Computed values

| Compound | Symmetry | Case | Method | Remark | Result | measured |
|---|---|---|---|---|---|---|
| anatase (TiO$_2$) | - | hafnium incorporated on the titanium sublattice, under -1% of biaxial strain in the (001) plane, 1 in 10 | PBE0 | - | theoretical widest band gap in the vicinity of the Fermi level 4.681 eV; theoretical energy separation between the highest filled and lowest empty states 4.681 eV | undoped TiO2 (anatase, I41/amd): band gap 3.2 eV (bulk value) |
| Ti$_4$Ba$_4$P$_7$N | I$\bar{4}$2m, tetragonal | - | HSE | doubtful: it includes the strain energy of another functional's geometry | alloy formation enthalpy from the P4/nmm parent compounds BaTiN$_2$ and BaTiP$_2$ 50.61 meV atom⁻¹ | - |
| MnP-type IrSi (010) surface | - | 9.7 Å film | GGA-PBEsol | - | vacuum work function 4.92 eV | IrSi (Pnma): work function 5.08 eV (photoemission in UHV) |
| BiZr$_2$O$_2$ (101) surface | I4/mmm, tetragonal | 10.6 Å film | GGA-PBEsol | - | DOS within ~0.2 eV of E$_F$ 0.382 states/eV per atom | - |
| Co$_3$IrRu | - | (010) thin film, about 7 Å thick (on the ordered crystal's own axes), with Ni for the outermost Co | HSE | - | theoretical band-gap energy 0.00 eV | - |
| RbSrSb | P4/nmm | - | DD-r²SCANH | - | theoretical widest band gap in the vicinity of the Fermi level 2.280 eV; theoretical energy separation between the highest filled and lowest empty states 2.280 eV | - |
| Nb$_2$Ta$_4$HfC$_7$ | C2/m, monoclinic | neutral nitrogen interstitial, 28-atom cell, from the pure elements | MS0 | doubtful: it includes the strain energy of another functional's geometry | defect formation energy 3.62 eV | - |
| YNi3Si3 | I4/mmm | Au substituting for Ni (5-fold site), 1 in 12 | r²SCAN | - | substitution energy E$_{sub}$ 1.07 eV | - |
| Ni$_4$TaP$_2$ | P4$_2$/mnm, tetragonal | neutral vacancy on the phosphorus sublattice, 28-atom cell, from the pure elements | SevenNet-0 (machine-learned potential) | - | defect formation energy 2.18 eV | - |
| AgCaGe$_2$ (010) surface | P2$_1$/m, monoclinic | 4.2 Å film | GGA-PBEsol | - | DOS within ~0.2 eV of E$_F$ 0.840 states/eV per atom | - |
| GaIn$_2$As$_2$Sb | P1, triclinic | - | r²SCAN | - | theoretical energy separation between the highest filled and lowest empty states 0.000 eV | - |
| C14 Laves phase EuMg$_2$ | - | - | GGA-PBEsol | - | magnetic moment per atom 2.42 μB/atom | - |
| B$_3$PAsSb (010) surface | Cm, monoclinic | 5.1 Å film | r²SCAN | - | specific surface energy 1.51 J m⁻² | - |
| NbTa$_2$HfC$_4$ | Pmm2, orthorhombic | neutral vacancy on the tantalum sublattice (site 1 of 2), 32-atom cell | HSE | doubtful | DOS within ~0.4 eV of E$_F$ 0.199 states/eV per atom | - |
| ordered CdSe$_{0.6}$Te$_{0.4}$ (010) surface | R3m, rhombohedral | 8.8 Å film | r²SCAN | - | IP 5.78 eV | - |
| MoPd3 | R-3m | - | GGA-PBEsol | - | average volume per atom 14.7 Å³ per atom | - |
| Ag$_2$PdY$_3$ | P$\bar{3}$m1, trigonal | cadmium incorporated on the palladium sublattice, 1 in 6 | r²SCAN | - | a-axis lattice constant 5.082 angstrom; cell parameter along the c axis 6.233 angstrom; mean distance between the dopant and its 8 nearest neighbours 3.194 angstrom; change in cell volume per atom 1.153 % | - |
| K2Cd2F2Br3Cl | Pm | - | r²SCAN | - | conduction-band effective mass 0.45 mₑ | - |
| NiCsBr$_3$ | P6$_3$/mmc, hexagonal | - | r²SCAN | - | magnetic moment per atom 0.40 μB/atom | - |
| Zn$_2$Au$_2$LaMg (10$\bar{1}$0) surface | P$\bar{3}$m1, trigonal | 15.5 Å film | TASK | - | vacuum work function 3.79 eV | - |
| ordered Sn$_{0.5}$Ge$_{0.5}$Te | Pm, monoclinic | - | HSE | - | theoretical widest band gap in the vicinity of the Fermi level 0.557 eV; theoretical energy separation between the highest filled and lowest empty states 0.557 eV | - |
| Y5RhPd4 | P4/mmm | (110) surface, 4.9 Å film | HSE | - | vacuum work function 2.93 eV | - |
| CrW | P4/nmm, tetragonal | - | PBEsol+DMFT | - | largest paramagnetic-state d-shell local moment at long times 0.126 Bohr magnetons; max. d-shell μ$_{inst}$ 1.911 Bohr magnetons; quasiparticle mass renormalization 1.167 | - |
| CuBa$_2$Si$_2$O$_7$ | P$\bar{4}$2$_1$m, tetragonal | - | r²SCANh | doubtful | theoretical widest band gap in the vicinity of the Fermi level 2.777 eV | - |
| Mo$_3$W$_2$Nb$_2$ (001) surface | C2/m, monoclinic | 7.0 Å film | HSE | doubtful: it includes the strain energy of another functional's geometry | specific surface energy 3.69 J m⁻² | - |
| AlLaLi$_2$O$_4$ | I$\bar{4}$2m, tetragonal | zinc incorporated on the lithium sublattice, 1 in 8 | r²SCAN+D3(BJ)-ATM | - | substitution energy E$_{sub}$ 4.28 eV | - |
| Rb2VAs2 | Ibam | Nb substituting for V, 1 in 6 | r²SCAN | - | theoretical energy separation between the highest filled and lowest empty states 0.000 eV | - |
| RhCoNiAl3 | P3m1 | (11-20) surface, 6.1 Å film | HSE | - | DOS within ~0.2 eV of E$_F$ 0.323 states/eV per atom; near-E$_F$ spin polarization 5.58 %; highest spin moment of any atom 1.677 Bohr magnetons | - |
| PtKF$_6$ (11$\bar{2}$0) surface | R$\bar{3}$m, rhombohedral | 3.8 Å film | r²SCAN | - | DOS within ~0.2 eV of E$_F$ 1.767 states/eV per atom | - |
| A15 Nb$_3$Te | - | - | PET-OMAD-S (machine-learned potential) | - | G$_H$ 92.84 GPa; VRH Young's modulus 236.2 GPa; C11 318.0 GPa; C12 100.1 GPa; C44 83.41 GPa; Voigt-Reuss-Hill Poisson ratio ν$_{VRH}$ 0.272 | - |
| PbCsBr$_3$ | R$\bar{3}$c, rhombohedral | gallium incorporated on the lead sublattice, 1 in 6 | r²SCAN+rVV10 | doubtful: the moment doesn't fit the electron count, so bands are partly filled on this k-mesh | net μ$_{spin}$ per cell 0.778 Bohr magnetons; highest spin moment of any atom 0.259 Bohr magnetons | - |
| AlFe$_4$VSi$_2$ | R$\bar{3}$m, rhombohedral | molybdenum incorporated on the vanadium sublattice, 1 in 4 | r²SCAN | - | a-axis lattice constant 3.939 angstrom; cell parameter along the c axis 19.33 angstrom; mean distance between the dopant and its 8 nearest neighbours 2.425 angstrom; change in cell volume per atom 1.347 % | - |